CsCl-type TmCd (space group Pm-3m) by DFT-r2SCAN → polycrystalline shear modulus G 32.8 GPa, effective isotropic Young modulus Y 84.4 GPa, aggregate Poisson's ratio 0.289, C$_{11}$ 88.7 GPa, C$_{12}$ 55.6 GPa, C$_{13}$ 55.6 GPa
molybdenum nitride (Mo$_2$N) (space group I4$_1$/amd, No. 141) by r2SCAN+D3 → spin moment per Mo atom 0.00 Bohr magnetons
calcium nitride (Ca$_2$N) (space group R$\bar{3}$m, No. 166) by revPBE+D3 → C$_{33}$ 64.3 GPa, C$_{44}$ 5.0 GPa, C$_{66}$ 38.1 GPa
iron iodide (FeI$_2$) (space group P$\bar{3}$m1, No. 164) by r2SCANh → formation energy -0.58 eV per atom [lab value: formation enthalpy = -24.2 kcal/mol (298 K)]
α-Li$_2$O by PET-OMATPES (a learned potential that was trained on r2SCAN), at its own relaxed structure and not DFT's → formation energy -2.02 eV per atom [lab value: formation enthalpy = -597.9 kJ/mol (cubic, 298.15 K)]
wolframite-type MnMoO4 (space group P2/c) by r2SCAN+U (remark: in its own antiferromagnetic order) → net spin moment 0.00 μ_B/atom
KAg$_2$PS$_4$ (space group I$\bar{4}$2m, No. 121) by DFT-r2SCAN → cohesion energy 3.31 eV per atom
delafossite CuFeO$_2$ by DFT-PBE → cell volume per atom 11.6 Å3/atom [lab value: volume = 11.41 Å³/atom (diffraction)]
1T-GeI$_2$ by r2SCANh → unit-cell edge length a 4.264 angstrom, c 7.160 angstrom [lab value: a = 4.245 Å (CdI2 type)]
alpha-Al$_2$O$_3$ by BLYP → compressional wave velocity v$_p$ 10.4 km/s, S-wave velocity V$_S$ 6.06 km/s, characteristic Debye temperature Θ 961 K [lab value: longitudinal speed of sound = 11.1 km/s (sapphire, single crystal), transverse speed of sound = 6.42 km/s (sapphire), Debye temperature = 1040 K (corundum, approximate value)]
Ti$_2$GeC MAX phase (space group P6$_3$/mmc, No. 194) by rev-vdW-DF2 → incompressibility 161 GPa [lab value: bulk modulus = 211 GPa (298 K, compression)]
cubic ScF$_3$ by optB88-vdW → theoretical band gap 6.23 eV
RbAuI3 (space group C2/m) by PBE0 → formation energy -0.77 eV per atom
thallium mercury telluride (Tl$_2$Hg$_3$Te$_4$) (space group C2/c, No. 15) by DFT (LDA) → formation energy -0.15 eV per atom
K3Ta2AsS11 (space group Cc) by rev-vdW-DF2 → formation energy -0.90 eV per atom
terbium boride (TbB$_4$) (space group P4/mbm, No. 127) by BEEF-vdW → formation energy -0.60 eV per atom